Ni4Mo3WS16 (space group C2) by DFT-PBEsol => average volume per atom 15.8 Å³/atom
TaTiRu10 (space group Pmmm) by SevenNet-0 (machine-learned potential) => average volume per atom 14.6 Å³/atom
Zn2InAs2 (space group I4/mmm) by DFT-r2SCAN => average volume per atom 21.5 Å³/atom
La2Pt3Hg3 (space group Amm2), ε_biax = -0.8% in the (001) plane by DFT-PBEsol => average volume per atom 22.0 Å³/atom
Sc8ZrN6 (space group R-3) by DFT-PBEsol => average volume per atom 13.9 Å³/atom
C15H10O2 (space group P-1), pressure: 0.5 GPa by PET-OMat-S+D3(BJ) (machine-learned potential) => average volume per atom 8.8 Å³/atom [lab value: C15H10O2 (P-1) at ambient pressure: volume = 9.78 Å³/atom (296 K, diffraction)]
Zr3Pt4P4 (space group I-42m) by r²SCAN+D3(BJ) => average volume per atom 19.1 Å³/atom
scheelite zirconium orthogermanate, ε_biax = -0.5% in the (001) plane by DFT-HSE06 => average volume per atom 10.3 Å³/atom [lab value: unstrained ZrGeO4 (I41/a): volume = 10.41 Å³/atom (diffraction)]
Y2AuPd3 (space group P4mm) by PET-OMat-S (machine-learned potential) => average volume per atom 19.9 Å³/atom
Sn7C (space group Pmm2) by PET-OMat-S (machine-learned potential) => average volume per atom 30.6 Å³/atom
layered perovskite distrontium titanate by rigid-ion Morse (force field) => average volume per atom 13.8 Å³/atom [lab value: volume = 13.58 Å³/atom (diffraction)]
Ag6AsPO8 (space group R3) by DFT-HSE06 (remark: doubtful) => average volume per atom 14.4 Å³/atom
HgMoO4 (mercuric molybdate) (space group C2/c) by DFT-r2SCAN => average volume per atom 13.8 Å³/atom [lab value: volume = 13.58 Å³/atom (diffraction)]
Ti3SnO8 (space group P2) by DFT-r2SCAN => average volume per atom 10.7 Å³/atom
VGa (space group Cmcm) by vdW-DF3-opt2 => average volume per atom 13.9 Å³/atom
Rb3K2LiBi2 (space group R-3m) by PET-OMat-S+D3(BJ) (machine-learned potential) => average volume per atom 40.2 Å³/atom
Lu2Mo2C3 (space group C2/m), +0.75% biaxial strain in the (001) plane by DFT-PBEsol => average volume per atom 13.9 Å³/atom
GaInPAs (space group Pmm2) by optB88-vdW => average volume per atom 25.5 Å³/atom
ZrCo5NiGe6 (space group Cmm2), ε_biax = +1% in the (010) plane by MACE-MPA-0 (machine-learned potential) => average volume per atom 13.6 Å³/atom
CuS2O7 (space group P-1) by CHGNet 0.3.0 (machine-learned potential) => average volume per atom 14.3 Å³/atom
TaW3Pt2 (space group Cmmm) by DFT (LDA) => average volume per atom 15.4 Å³/atom
Zr4GaCdC2 (space group P-6m2) by DFT-r2SCAN => average volume per atom 17.7 Å³/atom
Cd2SiO4 (space group I4/mmm) by MACE-MPA-0 (machine-learned potential) => average volume per atom 10.9 Å³/atom
MgScBi (space group P4/nmm) by vdW-DF2 => average volume per atom 27.9 Å³/atom